Calculated properties

formula, symmetry, theory, modulus of rigidity (G) [GPa], Young modulus [GPa], expt.
CuPd6Te, #12, r²SCAN, 38, 105, -
HgSe4SnTl2, #121, r²SCAN+rVV10, 15, 38, -
zinc-blende ZnSe, #216, r²SCAN, 30, 78, "shear modulus = 28.9 GPa (polycrystal, ultrasonic pulse-echo overlap), Young's modulus = 70.9 GPa"
OSr3Te2, #15, r²SCAN, 21, 52, -